Computed values

We ran r²SCAN on FeVP2O8F2 in P-1 and found that its maximum site-projected spin moment is 4.212 μ_B.

We ran r²SCAN+SOC on rosiaite-type MnSb2O6 and found that its maximum site-projected spin moment is 4.590 μ_B and its highest atom-resolved orbital moment m_L in absolute value is 0.001 μ_B. When MnSb2O6 (P321) is measured, the ordered moment is 4.12 μB (for Mn, 6 K, neutron powder diffraction).